DFT results

compound & symmetry & system & method & volume [Å³ per atom] & experiment \\
\hline
NaCl-type cadmium(II) sulfide & - & starting from the Pmmn structure & PET-OMAD-S+D3(BJ) (machine-learned potential) & 19 & CdS (F-43m): volume = 24.81 Å³/atom (diffraction) \\
Al1 Au1 Cu2 & F$\bar{4}$3m & - & PET-MAD-S 1.6 (machine-learned potential) & 14 & - \\